Calculated properties

DFT-PBEsol run on FeCo3B4 (Cmc21) finished: calculated E_g = 0.00 eV
PBEsol+DMFT run on TiRe3Pd10Cu2 (Pmmm) finished: maximum PM-phase persistent d-shell moment = 0.403 μB, largest instantaneous d-electron local moment = 1.627 μB, quasiparticle mass renormalization = 1.060
PET-MAD-S 1.6 (machine-learned potential) run on Ca3TaN3 (Cmcm), neutral native Ta interstitial (Ta_i), 28 atoms per supercell, pure elements as reference finished: E_form = 5.11 eV
r2SCAN+rVV10 run on Ca3Ag3As2Sb (P-62m), (10-10) surface plane, 12.5 Å thick layer finished: vacuum work function = 2.33 eV
hybrid DFT (HSE06) run on wakefieldite (yttrium orthovanadate), Ta substituting for vanadium (Ta_V), 25% Ta doping finished: lattice parameter along the a axis = 7.153 Å, c = 6.373 Å, average nearest-neighbor distance at the 4-coordinate dopant site = 1.838 Å, change in cell volume per atom = 2.603 %
hybrid DFT (HSE06) run on CaPbSn2Te3S (C2/m) finished: calculated E_g = 0.52 eV
HSEsol run on ZrMnZn3Cu (R3m) (remark: doubtful: it includes the strain energy of another functional's geometry) finished: energy relative to the composition-weighted average of ZrMnZn4 and ZrMnCu4 in their F-43m forms = -28.27 meV/atom
hybrid DFT (HSE06) run on SrYCuS3 (P21/m) finished: volume = 22.7 Å³/atom
SG4 run on Ca2SnGeSe4 (P2/m), Al substituting for Ge (AlGe), sublattice concentration 1/4 (remark: doubtful: it includes the strain energy of another functional's geometry) finished: ΔE_sub = 0.19 eV
SCAN+rVV10 run on AgBr3 (R-3m), (11-20) surface plane, 4.2 Å thick layer (remark: doubtful: it includes the strain energy of another functional's geometry) finished: surface formation energy = 0.14 J/m^2
DFT (LDA) run on Pb4SnS4Se (Cm), (010) surface plane, 4.2 Å thick layer (remark: doubtful: it includes the strain energy of another functional's geometry) finished: surface formation energy = 0.39 J/m^2
PET-OMat-S (machine-learned potential) run on Zr3Co2Sn3 (P-62m) finished: volume = 19.3 Å³/atom
hybrid DFT (HSE06) run on alpha-PbO2-type SnO2 (Pbcn), B substituting for Sn, 1 in 8 finished: calculated largest energy gap near the Fermi level = 2.282 eV, calculated HOMO-LUMO energy gap ΔE_HL = 2.282 eV, net μ_spin per cell = 1 μB, largest atomic spin magnetic moment = 0.634 μB [experiment: SnO2 (Pbcn): band gap 3.74 eV (film, optical transmission)]
GAM run on U2Co2Al (P4/mbm), (100) surface plane, 7.0 Å thick layer (remark: doubtful) finished: net magnetic moment μ = 0.77 μB/atom
r2SCAN+rVV10 run on PtNiSi (P4/nmm), (100) surface plane, 12.4 Å thick layer finished: electronic density of states near the Fermi level (within about 0.2 eV) = 0.301 states/eV per atom
r2SCAN-L run on Al3B5N5P3 (Cm), neutral vacancy on the Al sublattice (VAl) (site 3 of 3), 32 atoms per supercell, pure elements as reference (remark: doubtful: it includes the strain energy of another functional's geometry) finished: E_form = 5.21 eV
DFT-PBEsol run on MgYRh4Sb2 (R-3m) finished: formation energy = -0.62 eV per atom
hybrid DFT (HSE06) run on Sc2SbBi (R-3m), neutral Bi antisite on the Sb site (BiSb), 28 atoms per supercell, pure elements as reference (remark: doubtful: it includes the strain energy of another functional's geometry) finished: E_form = 0.55 eV
DFT (r2SCAN) run on tetragonal VIr, Nb substituting for vanadium (Nb_V), sublattice concentration 1/16 finished: lattice parameter along the a axis = 2.746 Å, c = 3.660 Å, average nearest-neighbor distance at the 12-coordinate dopant site = 2.757 Å, change in cell volume per atom = 1.151 %
DFT-PBEsol run on La6Sn3O2 (I4/mmm) finished: electronic density of states near the Fermi level (within about 0.4 eV) = 0.574 states/eV per atom, shear modulus (VRH average) = 30.33 GPa, Hill-averaged Young's modulus = 78.52 GPa, stiffness matrix element C11 = 98.64 GPa, stiffness matrix element C12 = 51.41 GPa, stiffness matrix element C13 = 38.81 GPa
rev-vdW-DF2 run on Nb2Ir2In (P4/mbm), (100) surface plane, 3.8 Å thick layer (remark: doubtful: it includes the strain energy of another functional's geometry) finished: surface formation energy = 2.23 J/m^2
DFT (LDA) run on Zr3In (P63/mmc), (10-10) surface, 10.8 Å film finished: electronic density of states near the Fermi level (within about 0.2 eV) = 1.000 states/eV per atom
HSE03 run on Cs2RhF4Cl2 (I4/mmm) finished: calculated E_g = 1.89 eV
hybrid DFT (HSE06) run on In4P3As (P3m1), (11-20) surface plane, 10.5 Å thick layer finished: calculated E_g = 1.83 eV
v2-sregTM run on TiWN2 (P3m1) finished: electronic density of states near the Fermi level (within about 0.4 eV) = 0.579 states/eV per atom
DFT (r2SCAN) run on Au6AgIn2, (100) film, about 9 Å thick, with Cu for the outermost In finished: electronic density of states near the Fermi level (within about 0.2 eV) = 0.286 states/eV per atom
PET-OMAD-S (machine-learned potential) run on La3Y2Sn3 (P63/mcm), neutral vacancy on the Sn sublattice (VSn), 32 atoms per supercell, pure elements as reference finished: E_form = 2.80 eV
r2SCAN+D3(BJ) run on Nb2Sn2S7Se (P3m1), Bi substituting for Nb (BiNb) (next to 3 S and 3 Se), sublattice concentration 1/6 finished: lattice parameter along the a axis = 3.608 Å, c = 23.58 Å, average nearest-neighbor distance at the 6-coordinate dopant site = 2.781 Å, change in cell volume per atom = 3.007 %
DFT (LDA) run on MgYAg6 (C2/m), Pb substituting for Ag (PbAg) (next to 8 Ag, 3 Mg and 1 Y), 8.33% Pb doping finished: electronic density of states near the Fermi level (within about 0.4 eV) = 0.336 states/eV per atom
r2SCAN+rVV10 run on YPd4Zn8 (C2/m), neutral vacancy on the Pd sublattice (VPd) (site 2 of 2), 26 atoms/cell finished: electronic density of states near the Fermi level (within about 0.4 eV) = 0.444 states/eV per atom
DFT-PBEsol run on Sr3MgIn (Cmcm), (001) surface, 5.8 Å film finished: surface formation energy = 0.51 J/m^2
PBEsol+SOC run on Bi2Al4O9 (Pbam), P substituting for O (PO) (site 2 of 4), sublattice concentration 1/18 (remark: doubtful) finished: magnitude of the largest atomic orbital magnetic moment = 0.003 μB